Formula & Symmetry & System & Theory & Remark & Result & observed \\
\hline
tetragonal HfZnN$_{2}$ & I$\bar{4}$2d & ε$_{biax}$ = +0.8% in the (001) plane & HSE06 & - & calculated smallest direct gap 3.861 eV & - \\
rock salt BaO & Fm$\bar{3}$m & - & evGW0@r²SCAN & - & calculated band gap 3.29 eV & band gap = 4.2 eV (single crystal) \\
Cs2SrMnI4Br2 & I4/mmm & - & r2SCAN & doubtful: the cell and its end members may not have kept one structure & energy of mixing from Cs2SrMnBr6 and Cs2SrMnI6 in the Fm-3m structure 1.647 meV/atom & - \\
tetragonal HgLaSbO & P4/nmm & - & r2SCAN & - & volume 23.3 Å³/atom & - \\
tetragonal Ag$_{3}$Ti$_{5}$ & P$\bar{4}$m2 & - & WC & - & density of states within about 0.2 eV of the Fermi level 1.296 states/eV per atom; spin polarisation near the Fermi level 19.58 %; largest spin moment on one atom 0.529 μB & - \\
gamma-H$_{4}$NI & - & - & BEEF-vdW & - & energy of formation -0.43 eV/atom & H4NI (Fm-3m): formation enthalpy = -201.4 kJ/mol (298 K) \\
Nb2Ir3 & Immm & - & HSE06 & without LO-TO splitting & top optical phonon 253 cm-1 & - \\
VInO$_{4}$-V & - & +1.5% biaxial (100) strain at constant perpendicular cell length & r2SCAN & - & mean distance to the nearest neighbour 1.841 Å; shortest distance from In to its first shell of neighbours 2.097 Å; longest distance from In to its first shell of neighbours 2.335 Å & - \\
orthorhombic Sc$_{2}$SSe$_{2}$ & Immm & - & LDA & - & lowest optical phonon at the zone centre (negative if imaginary) 112.6 cm⁻¹ & - \\
rhombohedral Zn$_{2}$HgMg$_{2}$O$_{5}$ & R3m & - & HSEsol & - & calculated smallest direct gap 1.112 eV & - \\
monoclinic In$_{2}$Ag$_{3}$Ni & P2/m & - & SOGGA11 & - & density of states within about 0.2 eV of the Fermi level 0.402 states/eV per atom & - \\
monoclinic In$_{2}$Au$_{2}$Se$_{3}$S & Pm & - & rVV10 & without LO-TO splitting & top optical phonon 312 cm-1 & - \\
tetragonal GaPt$_{2}$Sc & P4/mmm & - & HSE12 & - & lowest optical phonon at the zone centre (negative if imaginary) 90.90 cm⁻¹ & - \\
hexagonal SiGe & P$\bar{6}$m2 & ε$_{biax}$ = +0.5% in the (0001) plane & MACE-MPA-0 (machine-learned potential) & - & energy relative to the unstrained cell 0.611 meV/atom; mean in-plane stress, positive in tension 0.888 GPa & - \\
rhombohedral Zn$_{3}$MgS$_{2}$Se$_{2}$ & R3m & - & HSE06 & - & volume 18.0 Å³/atom & - \\
GaAl2P3 & I-4m2 & -1% biaxial strain in the (001) plane & PBEsol & - & lowest optical phonon at the zone centre (negative if imaginary) 106.4 cm⁻¹; mean lattice thermal conductivity at 300 K 39.83 W/(m K); lattice thermal conductivity across the c axis at 300 K 44.07 W/(m K); mean lattice thermal conductivity at 300 K with a single isotope of each element 40.65 W/(m K) & - \\
tetragonal VZrGe & I4/mmm & - & PBEsol & - & energy of formation -0.73 eV/atom & - \\
trigonal Zn$_{3}$Mg$_{3}$S$_{5}$Se & P3m1 & - & PBEsol & - & lowest optical phonon at the zone centre (negative if imaginary) 31.02 cm⁻¹; mean electronic relative permittivity 5.222; long-wavelength refractive index (mean over directions) 2.285; birefringence (extraordinary less ordinary index) -0.050 & - \\
monoclinic SnCdSr$_{4}$P$_{2}$As$_{2}$ & Pm & - & r2SCAN & - & volume 30.4 Å³/atom & - \\
rhombohedral SnCdMg$_{2}$S$_{4}$ & R3m & - & r2SCAN & without LO-TO splitting & top optical phonon 350 cm-1 & - \\
InHgBi2As2 & Pm & on the lattice of CdHgBi2As2 & optPBE-vdW & - & density of states within about 0.2 eV of the Fermi level 0.469 states/eV per atom & - \\
tetragonal rutile SnO$_{2}$ & - & ε$_{biax}$ = +0.75% in the (100) plane & GW (G0W0 from PBEsol) & - & calculated band gap 2.42 eV & unstrained SnO2 (P42/mnm): band gap = 3.6 eV (bulk) \\
orthorhombic Pt$_{2}$PdSrO$_{6}$ & Cmmm & - & AM05 & doubtful: the gap is so narrow that the bands may be crossed or inverted & calculated smallest direct gap 0.118 eV & - \\
orthorhombic Mn$_{3}$MgSTe$_{3}$ & Amm2 & - & WC & not the ground state & net moment 1.88 μB/atom & - \\
orthorhombic PbTa$_{5}$ & Cmmm & - & PET-OMAD-S (machine-learned potential) & - & shear modulus (Hill average) 57.59 GPa; Young's modulus (Hill average) 155.8 GPa; Poisson's ratio (Hill average) 0.352; longitudinal speed of sound in a polycrystal 3.885 km/s; transverse speed of sound in a polycrystal 1.855 km/s; elastic Debye temperature 235.3 K & - \\
W3CrSi2C6 & P3m1 & - & r2SCAN & - & lowest optical phonon at the zone centre (negative if imaginary) 42.79 cm⁻¹ & - \\
tetragonal CdMgLa$_{10}$ & I4/mmm & - & r2SCAN & - & lowest optical phonon at the zone centre (negative if imaginary) 37.25 cm⁻¹ & - \\
trigonal Hg$_{4}$Zn$_{2}$Se$_{5}$Te & P3m1 & - & PBEsol & - & shear modulus (Hill average) 15.90 GPa; Young's modulus (Hill average) 43.23 GPa; elastic constant C11 69.29 GPa; elastic constant C12 41.43 GPa; elastic constant C13 37.14 GPa; elastic constant C33 93.64 GPa & - \\
L12 ZrAl3 & Pm-3m & - & PET-OMat-S (machine-learned potential) & - & volume 17.3 Å³/atom & ZrAl3 (I4/mmm): volume = 17.28 Å³/atom (diffraction) \\
orthorhombic Nb$_{2}$HfCaB$_{8}$ & Immm & - & PBEsol & - & lowest optical phonon at the zone centre (negative if imaginary) 151.9 cm⁻¹ & - \\
tetragonal Ti$_{2}$BaAs$_{2}$O & P4/mmm & - & HSE06 & - & density of states within about 0.4 eV of the Fermi level 0.365 states/eV per atom & - \\
rhombohedral AuTi$_{2}$C & R$\bar{3}$m & - & MACE-MPA-0 (machine-learned potential) & - & lowest optical phonon at the zone centre (negative if imaginary) 66.96 cm⁻¹ & - \\